Within r²SCAN+D3(BJ), a 2D slab of BiSbSe2Te is found to have an electron affinity of 4.58 eV.
Within r²SCAN, Au2GeLu2Sn (space group P3m1, #156) ((1+1) SL) is found to have a density of states within about 0.4 eV of the Fermi level of 0.140 states/eV per atom.
Within r²SCAN, CdHgS2 (space group Pmc21) (1 + 1 superlattice) is found to have a mean distance from Hg to its 4 nearest neighbours of 2.571 Å.
Cu2OSe (space group C2, #5) was studied in MACE-MPA-0 (machine-learned potential) (remark: doubtful), where its shear modulus (Hill average) equals 9.35 GPa, its Young's modulus (Hill average) equals 26.95 GPa, its Poisson's ratio (Hill average) equals 0.442, its longitudinal speed of sound in a polycrystal equals 3.856 km/s, its transverse speed of sound in a polycrystal equals 1.248 km/s and its elastic Debye temperature equals 170.2 K.
A 2D slab of Se2Sn (parallel-stacked bilayer, Se on top of Sn) was studied in HSE06@PBE, where its electron affinity equals 5.33 eV.
Within WC, AsIn4P2Sb (space group P-4m2, #115) ((1+1) SL) (remark: doubtful: it includes the strain energy of another functional's geometry) is found to have a formation energy of -0.15 eV/atom.
Within vdW-DF-cx, a sheet of NbS2 (two layers, turned 180°, S over a hollow) is found to have a work function of 6.22 eV.
Pb2STe (space group Pm, #6) was studied in r²SCAN (remark: doubtful: it includes the strain energy of another functional's geometry), where its formation energy equals -0.54 eV/atom.
Within PBE+D3(BJ), a 2D slab of MoSeTe is found to have a lattice constant a of 3.393 Å, a mean distance to the nearest neighbour of 2.600 Å and a height between the outermost atoms of 3.498 Å.
When WMoSe2S2 (alloy, P63/mmc) is measured, the optical gap is 1.74 eV (nanostructure, UV-Vis absorbance). Within GW (G0W0@PBE), WMoSe2S2 (space group P3m1) (2 + 2 superlattice) (remark: doubtful) is found to have a calculated band gap of 1.35 eV.
Within PBEsol, BrClN2Th2 (space group P21/m, #11) ((2+2) SL) is found to have a shear modulus (Hill average) of 44.35 GPa, a Young's modulus (Hill average) of 112.0 GPa, a Poisson's ratio (Hill average) of 0.262, a longitudinal speed of sound in a polycrystal of 4.011 km/s, a transverse speed of sound in a polycrystal of 2.276 km/s and an elastic Debye temperature of 279.3 K.
Within LAK, a 2D slab of GaSe (two monolayers in the same orientation, selenium above selenium) is found to have an ionization energy of 5.88 eV.
Li2NbO6Ta (space group R3, #146) ((2+2) SL) was studied in PBE, where its density equals 5.874 g/cm³, its mean distance to the nearest neighbour equals 1.940 Å, its lattice constant a equals 5.189 Å, its lattice constant c equals 27.92 Å, its mean distance from Nb to its 3 nearest neighbours equals 1.901 Å and its mean distance from Ta to its 3 nearest neighbours equals 1.913 Å.
In experiments on SSeW (P3m1), the optical gap is 1.84 eV (film, 1 layer, photoluminescence band centre). SSeW (space group P-3m1, #164) ((2+2) SL) was studied in PBEsol0, where its calculated band gap equals 1.89 eV.
K2PtSSe (space group Pmmm, #47) ((1+1) SL) was studied in PBEsol (remark: doubtful: it includes the strain energy of another functional's geometry), where its formation energy equals -0.92 eV/atom.
A 2D slab of GaIn2Se4 was studied in r²SCAN+D3(BJ), where its calculated band gap equals 0.00 eV.